DFT results

- Sn4GeS4Se6 (space group P3m1): r2SCAN+D3(BJ) volume 24.3 Å³/atom
- AgF$_6$RbSi (space group #149): AM05 volume 18.1 Å³/atom
- Ba2MgCdPt4In2 (space group C222): HSE volume 23.8 Å³/atom
- Ga$_2$Zr (space group #191): AM05 volume 17.2 Å³/atom; vs lab value: Ga2Zr (Cmmm): volume = 17.69 Å³/atom (diffraction)
- Al$_2$As$_3$In$_2$Sb (space group #115), -0.75% uniaxial strain along [001]: r2SCAN+SOC volume 26.9 Å³/atom
- Sc$_2$Te$_4$Ti (space group #65): GGA-PBEsol volume 26.4 Å³/atom
- Cu$_3$Zr$_2$ (space group #129): GGA-PBEsol volume 15.7 Å³/atom
- Cl$_5$Fr$_2$OW (space group #107), +3% biaxial strain in the (001) plane: GGA-PBEsol volume 31.0 Å³/atom
- CuBC$_4$N$_4$ (copper(I) tetracyanoborate) (space group #215), -4.5% uniaxial strain along [001]: r2SCAN+D4 volume 15.4 Å³/atom
- AgLiO (space group #216): r²SCAN volume 12.7 Å³/atom
- AsSeF (space group P21/m): HSE06+D3(BJ) volume 20.5 Å³/atom
- BaSe$_2$ (barium diselenide) (space group #140): r²SCAN volume 31.7 Å³/atom; vs lab value: BaSe2 (C2/c): volume = 33.10 Å³/atom (diffraction)